At the r2SCAN level, rhombohedral Ga3Co9Nb5Ge2 (R3m) (remark: the magnetic order is undecided) shows a maximum magnetic moment on an individual atom of 1.41 μ_B, a magnetic polarization J of 0.41 T, an abs((N_↑ − N_↓)/(N_↑ + N_↓)) at EF of 100 % and an energy change from FM to the most stable non-FM ordering of 1 meV per magnetic atom. According to r2SCAN+rVV10, monoclinic Ag2Cr3P2S10 (C2) has a calculated density of 3.58 g/cm3, an energy above the lowest-energy combination of other phases of 94 meV/atom and an E_coh of 3.80 eV/atom. According to r2SCAN+rVV10, trigonal Sn2ZrS6 (P-31m) has a calculated density of 4.11 g/cm3, an energy above the lowest-energy combination of other phases of 75 meV/atom and an E_coh of 4.36 eV/atom. According to r2SCAN, triclinic CaN6 (P-1) has a theoretical min. direct gap of 3.81 eV. At the HSE06 level, hexagonal BiLuF6 (P-6m2) shows an atomic volume of 12 Å3/atom. According to r2SCAN+U, CrHf(BO3)2 (P-1) has an atomic volume of 10 Å3/atom. At the HSE06 level, Cu2CdSnTe4 (Pmn21) shows a theoretical min. direct gap of 0.76 eV. According to r2SCAN+D4, chalcopyrite AlAgSe2 has a theoretical band gap Eg of 1.8 eV. In experiments on it, the band gap is 2.55 eV (chalcopyrite). At the r2SCAN+U level, orthorhombic AlGaMnO4 (Imma) shows a magnetization M of 0.0 μ_B/atom. According to r2SCAN+D4, tetragonal SbBO2F2 (P4bm) has a calculated density of 5.01 g/cm3 and an energy above the lowest-energy combination of other phases of 196 meV/atom. At the PBE level, hexagonal Zr2AsO2 (P6_3/mmc) shows a formation energy per atom of -2.3 eV/atom. At the r2SCAN level, Ni2Si (P-62m) (no spin) shows a formation energy per atom of -0.5 eV/atom. Measurements on Ni2Si (anti-PbCl2 type, low-temperature form, Pnma) find a formation enthalpy of -132 kJ/mol, or -0.455 eV/atom (298 K). At the r2SCAN level, trigonal BeCo2Ge2 (P-3m1) shows a magnetization M of 0.0 μ_B/atom. At the a learned potential, which relaxed it where DFT didn't level, monoclinic CdBaAs (C2/m) shows a volume of the structure optimised with an ML potential alone of 34.22 Å3/atom, an energy of formation from structural optimisation using only a machine-learning force field of -0.750 eV/atom and an energy above hull (E_hull) from relaxation with only a machine learning interatomic potential of 185 meV/atom. According to PBEsol, Cu4AsTe3 (Cmm2) has a magnetization M of 0.0 μ_B/atom. At the r2SCAN+U level, MnSnO4 (P21/c) shows a calculated density of 6.17 g/cm3. According to r2SCAN+U, monoclinic Fe2BaO4 (C2) has a calculated density of 4.55 g/cm3 and an energy above the lowest-energy combination of other phases of -15 meV/atom. Experiment gives Fe2BaO4 (hexagonal, P63/mmc) a density of 4.78 g/cm³ (298 K, X-ray). At the r2SCAN level, Ba2La3As4 (P63/mcm) shows a formation energy per atom of -1.4 eV/atom. At the PBE level, monoclinic BaSe2 (C2/c) shows a calculated density of 4.82 g/cm3, an energy above the lowest-energy combination of other phases of -16 meV/atom and an E_coh of 3.79 eV/atom. Experiment gives it a density of 4.94 g/cm³ (ThC2 type, X-ray diffraction). According to r2SCAN, orthorhombic CoYB4 (Cmcm) has a calculated density of 5.68 g/cm3, an energy above the lowest-energy combination of other phases of 64 meV/atom, an E_coh of 6.13 eV/atom and a DOS(EF) of 0.24 per eV per atom. At the HSE06 level, YOCl (R-3m) shows a theoretical band gap Eg of 5.8 eV. At the r2SCAN+rVV10 level, monoclinic ordered Cd0.5Zn0.5Cl2 (C2/m) shows a magnetization M of 0.0 μ_B/atom. According to r2SCAN, cubic PbCdNa2 (Fm-3m) has an atomic volume of 26 Å3/atom. In experiments on PbCdNa2 (F-43m), the volume is 25.22 Å³/atom (diffraction). According to r2SCAN+rVV10, triclinic ClF2 (P-1) has an atomic volume of 16 Å3/atom.